When TlCrS2 in No. 160 is calculated with HSE06+D3, the maximum atomic magnetic moment μ_max is 2.88 Bohr magnetons, the magnetic polarization J is 0.43 T and the energy change from FM to the most stable non-FM ordering is 0.0 meV per magnetic atom. As measured, TlCrS2 (phase not stated) has a saturation moment per atom of 0.497 μB (powder, 3 K).
When ferrous bromide in No. 58 is calculated with r2SCAN+U+rVV10, the maximum atomic magnetic moment μ_max is 3.63 Bohr magnetons, the magnetic polarization J is 0.00 T and the energy change from FM to the most stable non-FM ordering is -26.7 meV per magnetic atom. As measured, FeBr2 (P-3m1) has an ordered moment of 4.2 μB (for Fe, 4.2 K) and a saturation moment per atom of 1.416 μB (in a saturating field, 4.2 K, magnetization above the metamagnetic transition at 3.15 T).
When ZrCoRuAl in I-4m2 is calculated with DFT (r2SCAN), the maximum atomic magnetic moment μ_max is 0.98 Bohr magnetons, the magnetic polarization J is 0.00 T, the magnitude of the spin polarization at the Fermi level is 0.0 % and the energy change from FM to the most stable non-FM ordering is -31 meV per magnetic atom.
When Na3TiF8 in No. 63 is calculated with DFT (r2SCAN) (remark: the magnetic order is undecided), the maximum atomic magnetic moment μ_max is 0.48 Bohr magnetons, the magnetic polarization J is 0.00 T and the energy change from FM to the most stable non-FM ordering is 0.0 meV per magnetic atom.
When RbMnCl4 in No. 148 is calculated with r2SCAN+U+rVV10, the maximum atomic magnetic moment μ_max is 3.78 Bohr magnetons, the magnetic polarization J is 0.29 T and the energy change from FM to the most stable non-FM ordering is 34 meV per magnetic atom.
We ran r2SCAN+U on LiNbO3-type FeScO3 and found that its maximum atomic magnetic moment μ_max is 3.91 Bohr magnetons, its magnetic polarization J is 0.00 T and its energy change from FM to the most stable non-FM ordering is -165 meV per magnetic atom. In the lab, FeScO3 (R3c) shows an ordered moment of 3.71 μB (for Fe, roughly, at 5 K).
We ran DFT (r2SCAN) on LiTi2V2O6 in No. 148 (remark: the magnetic order is undecided) and found that its maximum atomic magnetic moment μ_max is 1.91 Bohr magnetons and its magnetic polarization J is 0.00 T.
When Mn2NiCu2 in No. 139 is calculated with DFT (r2SCAN), the maximum atomic magnetic moment μ_max is 3.82 Bohr magnetons, the magnetic polarization J is 1.63 T, the magnitude of the spin polarization at the Fermi level is 19 % and the energy change from FM to the most stable non-FM ordering is 42 meV per magnetic atom.